With SevenNet-l3i5 (machine-learned potential), we obtain for cubic SnFe2Mn [Fm-3m, No. 225] (remark: not the ground state) a mean atomic volume of 13.4 A^3/atom. With DFT-r2SCAN, we obtain for cubic Cu4AgZr [F-43m, No. 216] a lattice parameter a of 6.935 Å, a mass per unit volume of 9.028 g/cm3 and a mean nearest-neighbour (NN) spacing of 2.586 Å. Experiment gives Cu4AgZr (F-43m) a = 6.96 Å (polycrystal, X-ray powder diffraction). With PET-OMat-S (machine-learned potential), we obtain for tetragonal AlGa2Ti [I4/mmm, No. 139] a K0 of 94 GPa. With DFT-r2SCAN, we obtain for rhombohedral ZnMgO2 [R-3m, No. 166] ([0001]–[11-20] shear strain: +5.4%) a mean nearest-neighbour (NN) spacing of 2.072 Å, a shortest Zn nearest-neighbour distance of 2.074 Å and a maximum distance from Zn to its first-shell neighbors of 2.211 Å.